When MgCuGa (space group P-62m) is calculated with HSE06, the cell volume per atom is 16.4 Å3/atom.
We ran PET-OMat-S (machine-learned potential) on AgInS2 (space group P-4m2) and found that its cell volume per atom is 25.2 Å3/atom. In experiments on AgInS2 (R-3m), the volume is 19.76 Å³/atom (diffraction).
When As3AlN3P (space group P3m1) is calculated with HSE06, the DOS near EF (about ±0.2 eV) is 0.188 states/eV per atom.
We ran PBEsol on BeCdO2 (space group I-42d) (at 3 GPa) and found that its frequency of the lowest Γ-point optical mode (negative values denote imaginary frequencies) is 119.5 cm⁻¹, its average high-frequency dielectric constant is 4.732, its polarization-averaged long-wavelength refractive index is 2.175 and its signed birefringence (nε − nω) is -0.016.
When K2TlInI4 (space group P2/m) is calculated with GAM (remark: doubtful), the reciprocal of the direction-averaged inverse hole effective mass is 1.313 m_0.
We ran MACE-MPA-0 (machine-learned potential) on HfZr3W4N4 (space group I4mm) and found that its G_VRH is 128.2 GPa, its VRH-averaged elastic modulus E is 336.9 GPa, its C11 is 517.5 GPa, its C12 is 169.8 GPa, its C13 is 205.4 GPa and its C33 is 525.8 GPa.
We ran mBEEF on Ca3Fe2PbO9 (space group P-3m1) (on the lattice of Ba3Fe2PbO9) and found that its DOS near EF (about ±0.4 eV) is 0.136 states/eV per atom, its spin polarization near the Fermi level is 51.97 % and its maximum atom-resolved spin moment is 3.466 μB.
When V4Mo2N3 (space group C2) is calculated with PBEsol, the frequency of the lowest Γ-point optical mode (negative values denote imaginary frequencies) is 154.8 cm⁻¹.
We ran Stillinger-Weber (force field) on HgTe (space group F-43m) ([111] axis strained by +2%, remaining dimensions unchanged) and found that its energy difference ΔE with respect to the unstrained lattice is 2.722 meV atom⁻¹ and its σ_uniaxial (tensile > 0) is 1.284 GPa.
When Co4Nb3V (space group I4/mmm) is calculated with RPA@r2SCAN, the heat of formation is 0.00 eV/atom.
When TaMoInC (space group P-6m2) is calculated with r2SCAN, the basal-plane resistivity due to electron-phonon scattering at room temperature is 28.02 μΩ·cm, the phonon contribution to the c-axis resistivity at room temperature is 193.9 μΩ·cm, the total EPC strength λ is 0.615 and the mean free path of electrons at room temperature is 3.802 nm.
We ran PBEsol on BaSrInRh3O8 (space group R3m) (remark: doubtful: the cell and its end members may not have kept one structure) and found that its energy of mixing ΔE_mix (reference states: Sr2InRh3O8 and Ba2InRh3O8, both in space group R3m) is 9.873 meV atom⁻¹.